We ran LAK on AlBiSe2Te (space group R3m) and found that its computed Eg^dir is 1.009 eV.
We ran SevenNet-l3i5 (machine-learned potential) on In3AlB2N6 (space group Cm) (at 2.5 GPa) and found that its volume per atom is 11.2 Å³/atom.
We ran GW (G0W0@LDA) on B1 NaBr (+2.4% biaxial strain in the (001) plane) and found that its computed Eg^dir is 6.382 eV. When unstrained NaBr (Fm-3m) is measured, the band gap is 7.1 eV.
When Cd2AsBr (space group R3m) (at 2 GPa) is calculated with MACE-MPA-0 (machine-learned potential), the volume per atom is 30.6 Å³/atom.